{"formula": "Ca2Ir4ZnGe3", "sg": "P-4m2", "xc": "PET-OMAD-S (machine-learned potential)", "C44 [GPa]": 37.62, "ν_VRH": 0.370, "longitudinal sound speed in the polycrystalline material [km/s]": 4.270, "transverse wave speed cT in a polycrystalline solid [km/s]": 1.937, "elastic Debye temperature θD [K]": 250.0}
{"formula": "In3GaAs3Sb", "sg": "P4/mmm, #123", "xc": "PET-OMAD-S (machine-learned potential)", "C44 [GPa]": 8.18, "ν_VRH": 0.345}
{"formula": "Co3AgCu3", "sg": "I4mm, #107", "xc": "EAM (force field)", "C44 [GPa]": 61.90, "ν_VRH": 0.357, "longitudinal sound speed in the polycrystalline material [km/s]": 4.502, "transverse wave speed cT in a polycrystalline solid [km/s]": 2.120, "elastic Debye temperature θD [K]": 305.9}
{"formula": "CsRbIrCl4Br2", "sg": "I-4m2, #119", "xc": "PET-OMat-S (machine-learned potential)", "C44 [GPa]": 6.19, "ν_VRH": 0.290, "longitudinal sound speed in the polycrystalline material [km/s]": 1.979, "transverse wave speed cT in a polycrystalline solid [km/s]": 1.077, "elastic Debye temperature θD [K]": 112.1}
{"formula": "CaNb2In4", "sg": "I4/mmm, #139", "xc": "PET-OMat-S (machine-learned potential)", "C44 [GPa]": 40.40, "ν_VRH": 0.264, "longitudinal sound speed in the polycrystalline material [km/s]": 4.331, "transverse wave speed cT in a polycrystalline solid [km/s]": 2.452, "elastic Debye temperature θD [K]": 286.9}
{"formula": "CsPtF6", "sg": "R-3m, #166", "xc": "PET-MAD-S 1.6 (machine-learned potential)", "C44 [GPa]": 1.91, "ν_VRH": 0.343}
{"formula": "HfRhIn5", "sg": "P4/mmm", "xc": "MACE-MPA-0 (machine-learned potential)", "C44 [GPa]": 38.09, "ν_VRH": 0.320, "longitudinal sound speed in the polycrystalline material [km/s]": 3.665, "transverse wave speed cT in a polycrystalline solid [km/s]": 1.888, "elastic Debye temperature θD [K]": 224.3}
{"formula": "MgCdC2N4", "sg": "R-3m, #166", "xc": "PET-OMat-S (machine-learned potential)", "C44 [GPa]": 15.03, "ν_VRH": 0.354}
{"formula": "Mn5SeTe4", "sg": "I-4m2", "case": "on the lattice of Cd5SeTe4", "xc": "r2SCAN meta-GGA", "C44 [GPa]": 18.76, "largest atomic spin magnetic moment [μB]": 4.700, "ν_VRH": 0.294, "longitudinal sound speed in the polycrystalline material [km/s]": 3.410, "transverse wave speed cT in a polycrystalline solid [km/s]": 1.842, "elastic Debye temperature θD [K]": 189.2}
{"formula": "Ti4NbGa3", "sg": "I4/mmm", "xc": "MACE-MPA-0 (machine-learned potential)", "C44 [GPa]": 89.21, "ν_VRH": 0.363, "longitudinal sound speed in the polycrystalline material [km/s]": 5.350, "transverse wave speed cT in a polycrystalline solid [km/s]": 2.478, "elastic Debye temperature θD [K]": 328.3}
{"formula": "Ta6PdSn", "sg": "P3, #143", "xc": "PET-OMAD-S (machine-learned potential)", "C44 [GPa]": 96.07, "ν_VRH": 0.332, "longitudinal sound speed in the polycrystalline material [km/s]": 4.284, "transverse wave speed cT in a polycrystalline solid [km/s]": 2.147, "elastic Debye temperature θD [K]": 276.0}
{"formula": "Zr2CrAu", "sg": "P4/mmm, #123", "case": "using the Zr2MoAu cell parameters", "xc": "MACE-MPA-0 (machine-learned potential)", "C44 [GPa]": 24.86, "ν_VRH": 0.360, "longitudinal sound speed in the polycrystalline material [km/s]": 3.526, "transverse wave speed cT in a polycrystalline solid [km/s]": 1.647, "elastic Debye temperature θD [K]": 206.1}
{"formula": "W2Pt4CuNi", "sg": "P4/nmm, #129", "xc": "MACE-MPA-0 (machine-learned potential)", "C44 [GPa]": 120.8, "ν_VRH": 0.338, "longitudinal sound speed in the polycrystalline material [km/s]": 4.848, "transverse wave speed cT in a polycrystalline solid [km/s]": 2.401, "elastic Debye temperature θD [K]": 329.1}
{"formula": "PdNi6Sn4", "sg": "P3m1, #156", "xc": "MACE-MPA-0 (machine-learned potential)", "C44 [GPa]": 29.97, "ν_VRH": 0.406, "longitudinal sound speed in the polycrystalline material [km/s]": 4.275, "transverse wave speed cT in a polycrystalline solid [km/s]": 1.702, "elastic Debye temperature θD [K]": 231.1}
{"formula": "Ni2RhAl4", "sg": "R-3m, #166", "xc": "PET-OMat-S (machine-learned potential)", "C44 [GPa]": 84.67, "ν_VRH": 0.242, "longitudinal sound speed in the polycrystalline material [km/s]": 6.687, "transverse wave speed cT in a polycrystalline solid [km/s]": 3.901, "elastic Debye temperature θD [K]": 537.4}
{"formula": "LiAg2PSe4", "sg": "I-4, #82", "xc": "PET-MAD-S 1.6 (machine-learned potential)", "C44 [GPa]": 15.99, "ν_VRH": 0.359, "longitudinal sound speed in the polycrystalline material [km/s]": 3.451, "transverse wave speed cT in a polycrystalline solid [km/s]": 1.618, "elastic Debye temperature θD [K]": 187.6}
{"formula": "MgIr2CoC", "sg": "P4/mmm, #123", "xc": "SevenNet-l3i5 (machine-learned potential)", "C44 [GPa]": 41.13, "ν_VRH": 0.390, "longitudinal sound speed in the polycrystalline material [km/s]": 4.819, "transverse wave speed cT in a polycrystalline solid [km/s]": 2.047, "elastic Debye temperature θD [K]": 294.8}
{"formula": "TaNi5", "sg": "P-62m", "xc": "SevenNet-l3i5 (machine-learned potential)", "C44 [GPa]": 50.81, "ν_VRH": 0.371, "longitudinal sound speed in the polycrystalline material [km/s]": 4.941, "transverse wave speed cT in a polycrystalline solid [km/s]": 2.235, "elastic Debye temperature θD [K]": 329.9}
{"formula": "ZrRhAl5", "sg": "P4/mmm, #123", "xc": "PET-OMAD-S (machine-learned potential)", "C44 [GPa]": 68.92, "ν_VRH": 0.247, "longitudinal sound speed in the polycrystalline material [km/s]": 6.511, "transverse wave speed cT in a polycrystalline solid [km/s]": 3.776, "elastic Debye temperature θD [K]": 488.6}
{"formula": "MgCd4SeTe4", "sg": "R3m, #160", "xc": "PET-OMat-S+D3(BJ) (machine-learned potential)", "C44 [GPa]": 9.80, "ν_VRH": 0.369, "longitudinal sound speed in the polycrystalline material [km/s]": 3.267, "transverse wave speed cT in a polycrystalline solid [km/s]": 1.487, "elastic Debye temperature θD [K]": 155.4}
{"formula": "InAl3N2As2", "sg": "R3m, #160", "xc": "MACE-MPA-0 (machine-learned potential)", "C44 [GPa]": 31.86, "ν_VRH": 0.350, "Vickers hardness (empirical model) [GPa]": 4.631, "longitudinal sound speed in the polycrystalline material [km/s]": 5.492, "transverse wave speed cT in a polycrystalline solid [km/s]": 2.635, "elastic Debye temperature θD [K]": 339.4}
{"formula": "NiZn2In", "sg": "P6_3/mmc, #194", "xc": "PET-OMat-S (machine-learned potential)", "C44 [GPa]": 31.63, "ν_VRH": 0.337, "longitudinal sound speed in the polycrystalline material [km/s]": 4.128, "transverse wave speed cT in a polycrystalline solid [km/s]": 2.050, "elastic Debye temperature θD [K]": 271.3}
{"formula": "Cr4AgZnSe8", "sg": "F-43m, #216", "xc": "r2SCAN meta-GGA", "C44 [GPa]": 24.50, "largest atomic spin magnetic moment [μB]": 3.028, "ν_VRH": 0.367, "longitudinal sound speed in the polycrystalline material [km/s]": 4.301, "transverse wave speed cT in a polycrystalline solid [km/s]": 1.974, "elastic Debye temperature θD [K]": 238.8}
{"formula": "Ti6Ga2C", "sg": "Fm-3m, #225", "xc": "PET-OMat-S (machine-learned potential)", "C44 [GPa]": 71.13, "ν_VRH": 0.361, "longitudinal sound speed in the polycrystalline material [km/s]": 5.816, "transverse wave speed cT in a polycrystalline solid [km/s]": 2.715, "elastic Debye temperature θD [K]": 367.1}
{"formula": "Mg2STe", "sg": "I-42d, #122", "xc": "PET-MAD-S 1.6+D3(BJ) (machine-learned potential)", "C44 [GPa]": 24.05, "ν_VRH": 0.345, "longitudinal sound speed in the polycrystalline material [km/s]": 4.662, "transverse wave speed cT in a polycrystalline solid [km/s]": 2.269, "elastic Debye temperature θD [K]": 252.5}
{"formula": "MgCuZn2Se4", "sg": "I-42m, #121", "xc": "PET-OMat-S (machine-learned potential)", "C44 [GPa]": 22.06, "ν_VRH": 0.368, "longitudinal sound speed in the polycrystalline material [km/s]": 3.981, "transverse wave speed cT in a polycrystalline solid [km/s]": 1.820, "elastic Debye temperature θD [K]": 212.6}
{"formula": "NpCo2", "sg": "R-3m, #166", "xc": "PET-OMat-S (machine-learned potential)", "remark": "doubtful", "C44 [GPa]": 37.87, "maximum phonon frequency at Γ (simulation cell) [1/cm]": 321.8, "ν_VRH": 0.359, "longitudinal sound speed in the polycrystalline material [km/s]": 3.587, "transverse wave speed cT in a polycrystalline solid [km/s]": 1.683, "elastic Debye temperature θD [K]": 235.8}
{"formula": "MnIr8", "sg": "I4/mmm", "xc": "PET-OMat-S (machine-learned potential)", "C44 [GPa]": 237.4, "ν_VRH": 0.202, "longitudinal sound speed in the polycrystalline material [km/s]": 5.066, "transverse wave speed cT in a polycrystalline solid [km/s]": 3.095, "elastic Debye temperature θD [K]": 419.9}
{"formula": "Sc3Ni2Hg", "sg": "P4/mmm", "xc": "PET-OMat-S (machine-learned potential)", "C44 [GPa]": 46.24, "ν_VRH": 0.303, "longitudinal sound speed in the polycrystalline material [km/s]": 4.618, "transverse wave speed cT in a polycrystalline solid [km/s]": 2.457, "elastic Debye temperature θD [K]": 312.7}
{"formula": "Nd2CuO4 (neodymium copper oxide)", "sg": "I4/mmm, #139", "xc": "MACE-MPA-0 (machine-learned potential)", "C44 [GPa]": 34.26, "ν_VRH": 0.314, "longitudinal sound speed in the polycrystalline material [km/s]": 5.482, "transverse wave speed cT in a polycrystalline solid [km/s]": 2.854, "elastic Debye temperature θD [K]": 395.0}
{"formula": "FeS (ferrous sulfide)", "sg": "P-6m2, #187", "xc": "PET-OMat-S (machine-learned potential)", "remark": "not the ground state", "C44 [GPa]": 47.68, "ν_VRH": 0.303, "longitudinal sound speed in the polycrystalline material [km/s]": 5.863, "transverse wave speed cT in a polycrystalline solid [km/s]": 3.116, "elastic Debye temperature θD [K]": 433.0, "experimental value": "FeS (tetragonal anti-PbO type, P4/nmm): Debye temperature 257 K (single crystal, calorimetric, relaxation calorimetry)"}
{"formula": "NbCo4Al3", "sg": "I4/mmm, #139", "xc": "SevenNet-l3i5 (machine-learned potential)", "C44 [GPa]": 91.63, "ν_VRH": 0.358, "longitudinal sound speed in the polycrystalline material [km/s]": 6.316, "transverse wave speed cT in a polycrystalline solid [km/s]": 2.970, "elastic Debye temperature θD [K]": 428.8}